Calculated properties

monoclinic Pd₃Ta (space group P2₁/m); TM (remark: doubtful: it includes the strain energy of another functional's geometry); formation energy: -0.5 eV/atom; vs experiment: Pd3Ta (I4/mmm): formation enthalpy = -144.4 kJ/mol (direct synthesis calorimetry at 1473 K)
orthorhombic Ga₂Ir₃La₃ (space group Cmcm), (110) surface plane, 7.8-Å-thick slab; r2SCAN; electron work function: 2.6 eV
rhombohedral CrAgTe₂ (space group R-3m), (10-10) surface plane, 3.4-Å-thick slab; MS1 (remark: doubtful: it includes the strain energy of another functional's geometry); surface energy per unit area: 0.5 J/m^2
tetragonal AlFe₂Cr (space group P4/mmm), W substituting for Cr (WCr), on 1 of 8 sublattice sites; r2SCAN (remark: doubtful: the cells may be in different spin or electronic states, so their differences needn't come from the stated change); substitution energy E_sub: -0.9 eV
anatase (TiO₂); LAK; computed energy band gap: 2.7 eV; vs experiment: band gap = 3.2 eV (anatase)
rhombohedral Cu₂NiBa (space group R-3m); r²SCAN+rVV10; average DOS within approximately ±0.4 eV of the Fermi level: 0.599 states/eV per atom
ordered Cs₀.₆Rb₀.₄I, (100) slab, around 8 Å thick, {211} surface in the parent cubic setting; PBEsol; a: 5.304 Å; unit-cell parameter b: 13.01 Å; average nearest-neighbor distance: 3.528 Å; thickness d from the bottommost to the topmost atom: 5.944 Å
Sc8P3S4 (space group C2/m), Se substituting for P (site 2 of 2), 1 in 6; PET-OMAD-S (machine-learned potential); substitution energy E_sub: -0.2 eV